Compound; Symmetry; Case; expt.; Method; Remark; Result
LaInO; P4/nmm, tetragonal; neutral hydrogen in an interstitial position (H(i)), 24-atom simulation cell; -; AM05; -; electronic density of states near the Fermi level (within about 0.4 eV) 0.391 states/eV per atom
La2Si2O7; C2/m; N substituting for O (site 1 of 3), 1 in 21; -; hybrid DFT (HSE06); -; "calculated gap between the highest occupied and lowest unoccupied levels 2.851 eV; total magnetic moment per cell 1 μB; largest on-site spin moment 0.604 μB"
V8N; P42/mnm; -; -; SevenNet-l3i5 (machine-learned potential); -; enthalpy of formation -0.3 eV per atom
In4Sb2Te9; C2/m; -; -; r²SCAN+rVV10; doubtful: it includes the strain energy of another functional's geometry; Sb2Te3–In2Te3 mixing energy (P-3m1 endmembers as reference) -20.71 meV atom⁻¹
Al4NP2As; Pmm2; neutral N vacancy, 32-atom cell; -; DFT (r2SCAN); -; "total magnetic moment per cell 0.998 μB; largest on-site spin moment 0.050 μB"
D03 Fe3Ge; -; -; Fe3Ge (Pm-3m): ordered moment 2.2 μB (for Fe, by magnetisation measurements); DFT (LDA); -; "electronic density of states near the Fermi level (within about 0.4 eV) 0.939 states/eV per atom; spin polarisation in the vicinity of the Fermi level -14.98 %; largest on-site spin moment 2.573 μB"
LaAg2Al2; P4/nmm; neutral Ag vacancy (5-fold site), 40-atom cell, from the pure elements; -; hybrid DFT (HSE06); doubtful: it includes the strain energy of another functional's geometry; formation energy 0.9 eV
Sr2Au; I4/mcm, tetragonal; lithium-for-gold substitution (Li(Au)), site fraction 1/8; -; r²SCAN+SOC; doubtful: it includes the strain energy of another functional's geometry; substitution energy E_sub 1.7 eV
Ru2Cu7Al3; P3m1; neutral Cu vacancy (next to 3 Al and 8 Cu), 36-atom cell; -; MS1; -; electronic density of states near the Fermi level (within about 0.4 eV) 0.487 states/eV per atom
thortveitite-type Y2Si2O7; -; sodium-for-yttrium substitution (Na(Y)), site fraction 1/6; -; DFT-PBEsol; -; substitution energy E_sub 9.5 eV
Na3LuCl6; R3, rhombohedral; neutral vacant chlorine site (Va(Cl)) (site 1 of 2), 30-atom simulation cell; -; B1WC; -; "calculated largest energy gap near the Fermi level 4.168 eV; calculated gap between the highest occupied and lowest unoccupied levels 1.383 eV; total magnetic moment per cell 1 μB; largest on-site spin moment 0.163 μB"
K2SrSnCl6; R3, rhombohedral; -; -; DFT (r2SCAN); -; "cell parameter a 7.666 Å; cell length c 19.23 Å"
KAs2; C2/m, monoclinic; -; -; r²SCAN+D3(BJ)-ATM; -; calculated band-gap energy 0.7 eV
Sr4Sb2N; I4/mmm; (100) surface, 5.0 Å film; -; DFT-PBEsol; doubtful; electronic density of states near the Fermi level (within about 0.2 eV) 0.938 states/eV per atom
monoclinic wolframite-type CuWO4; -; (001) face, 5.0 Å thick film; -; DFT-PBEsol; not the ground state; E_surf 0.7 J/m^2
AlSb; F-43m; Pb substituting for Al, 1 in 27; -; DFT (LDA); doubtful; "total magnetic moment per cell 0.000 μB; largest on-site spin moment 0.000 μB"
Hf2Ge; I4/mcm, tetragonal; ruthenium-for-hafnium substitution (Ru(Hf)), site fraction 1/16; -; r²SCAN+SOC; -; electronic density of states near the Fermi level (within about 0.4 eV) 0.466 states/eV per atom
HfPd6Ag; P4/mmm, tetragonal; platinum-for-palladium substitution (Pt(Pd)) (next to 4 Ag and 8 Pd), site fraction 1/24; -; DFT-PBEsol; -; electronic density of states near the Fermi level (within about 0.4 eV) 0.793 states/eV per atom
Pt7Ni2; P-31m, trigonal; (11-20) face, 9.4 Å thick film; -; r²SCAN+rVV10; -; "electronic density of states near the Fermi level (within about 0.2 eV) 0.908 states/eV per atom; spin polarisation in the vicinity of the Fermi level -23.99 %; largest on-site spin moment 1.297 μB"
Al2PAs; P4/mmm; -; -; WC; -; electronic density of states near the Fermi level (within about 0.4 eV) 0.336 states/eV per atom
Ti3Ir2In3; P-62m; (10-10) surface, 6.3 Å film; -; r²SCAN+SOC; -; electronic density of states near the Fermi level (within about 0.2 eV) 0.768 states/eV per atom
HfSnS2Se2; P3m1, trigonal; chlorine-for-selenium substitution (Cl(Se)) (site 2 of 4), site fraction 1/16; -; SG4; -; calculated gap between the highest occupied and lowest unoccupied levels 0.000 eV
2H-AlP; -; -; AlP (zincblende, F-43m): smallest direct gap 3.63 eV (at zone centre, extrapolated to 0 K); DFT (LDA); -; calculated direct band gap 2.273 eV
K2RuF6; P-3m1; neutral F vacancy, 27-atom cell; -; DFT (r2SCAN); doubtful: the cells may be in different spin or electronic states, so their differences needn't come from the stated change; electronic density of states near the Fermi level (within about 0.4 eV) 0.235 states/eV per atom